C14H10O2N4 (P-1): calculated and measured properties

### Volume
| source | value | notes |
|---|---|---|
| experiment | 10.11 Å³/atom | 294 K, diffraction |
| r²SCAN+rVV10 | 9.39 Å³/atom | calculated |